Calculated properties

We ran r2SCAN on Mg3 O4 Zn1 (Pm-3m) (15 GPa) and found that its atomic volume is 8.7 Å³/atom. We ran PET-MAD-S 1.6 (machine-learned potential) on Cd1 Mg1 Te2 (P-4m2) (1.5 GPa) and found that its atomic volume is 33.1 Å³/atom. We ran r2SCAN on Ca1 Pb3 Te4 (Cmmm) and found that its atomic volume is 34.4 Å³/atom. When Hg1 Li1 Rb1 Se2 (I-4m2) is calculated with r2SCAN, the atomic volume is 27.2 Å³/atom. We ran GAM on Cu1 Hf1 Pt1 Zn1 (F-43m) and found that its atomic volume is 16.1 Å³/atom. We ran r2SCAN on Ca1 O6 Pb1 W1 (P312) and found that its atomic volume is 14.0 Å³/atom. In the lab, Ga1 N1 (P63mc) shows a volume of 11.52 Å³/atom (diffraction). When Ga1 N1 is calculated with SCAN, the atomic volume is 11.4 Å³/atom. When As2 Be1 Sr2 (Cmc21) is calculated with rMS-RPBEl, the atomic volume is 27.6 Å³/atom.